{"compound": "Mn₄P₂O₉", "space_group": "Pnma", "method": "MACE-MPA-0 (machine-learned potential)", "frequency of the lowest Γ-point optical mode (negative values denote imaginary frequencies) [cm-1]": 45.18}
{"compound": "matlockite-type BaFI", "space_group": "P4/nmm", "method": "WC", "remark": "without LO-TO splitting", "maximum zone-center phonon frequency (no LO-TO splitting) [cm-1]": 245}
{"compound": "Lu₆P₃As₂Bi", "space_group": "C2/m", "method": "PET-OMat-S (machine-learned potential)", "remark": "without LO-TO splitting", "maximum zone-center phonon frequency (no LO-TO splitting) [cm-1]": 290}
{"compound": "wurtzite MgS", "space_group": "P63mc", "method": "DFT-LDA", "V/N [Å³/atom]": 22.3, "experiment": "MgS (Fm-3m): volume 17.61 Å³/atom (diffraction)"}
{"compound": "Rb₂SbSeCl₅", "space_group": "I4mm", "method": "LAK", "median of the optical transition energies [eV]": 8.120}
{"compound": "Cs₂TiI₃Cl₃", "space_group": "Fmm2", "method": "GW (G₀W₀@HSE06)", "computed E_gap [eV]": 3.23}
{"compound": "U2Ru2Ga", "space_group": "P4/mbm", "method": "GGA-PBEsol", "elastic tensor component C33 [GPa]": 254.0, "elastic tensor component C44 [GPa]": 45.61, "ν_VRH": 0.387, "longitudinal wave velocity of the polycrystalline aggregate [km s⁻¹]": 4.113, "aggregate shear-wave velocity VS [km s⁻¹]": 1.763, "θD^el [K]": 225.7}
{"compound": "Mn₄CuC₂As", "space_group": "P-6m2", "system": "on the lattice of Mn4AuC2As", "method": "HISS", "computed E_gap [eV]": 0.00}
{"compound": "Mg₃ZnSeS₂Te", "space_group": "Fmm2", "method": "MS-PBEl", "remark": "doubtful: it includes the strain energy of another functional's geometry", "enthalpy of formation [eV atom⁻¹]": -1.12}
{"compound": "TaPd4", "space_group": "I4/m", "method": "SOGGA11", "V/N [Å³/atom]": 15.5}
{"compound": "Cr4BC", "space_group": "P4/mbm", "method": "GGA-PBEsol", "DOS near EF (about ±0.4 eV) [states/eV per atom]": 0.839, "G_VRH [GPa]": 176.3, "Young's modulus E in the Hill approximation [GPa]": 449.4, "elastic tensor component C11 [GPa]": 565.6, "elastic tensor component C12 [GPa]": 213.6, "elastic tensor component C13 [GPa]": 229.4}
{"compound": "LiNbCoAl", "space_group": "F-43m", "system": "-2.4% uniaxial strain along [110], other dimensions held", "method": "r²SCAN", "median of the optical transition energies [eV]": 2.380, "strain energy per atom [meV atom⁻¹]": 7.155, "uniaxial normal stress (compression negative) [GPa]": -7.685}
{"compound": "SrCd₂As₂", "space_group": "P-3m1", "method": "DFT-LDA", "remark": "without LO-TO splitting", "maximum zone-center phonon frequency (no LO-TO splitting) [cm-1]": 182}
{"compound": "Ta₇Ni₆", "space_group": "R-3m", "method": "DFT-LDA", "remark": "doubtful: it includes the strain energy of another functional's geometry", "enthalpy of formation [eV atom⁻¹]": -0.27}
{"compound": "Mn₆Al₂BC", "space_group": "R-3m", "method": "GGA-PBEsol", "V/N [Å³/atom]": 11.0}
{"compound": "chalcopyrite-type CuPN₂", "system": "-2.4% uniaxial strain along [001]", "method": "HSE", "V/N [Å³/atom]": 9.5}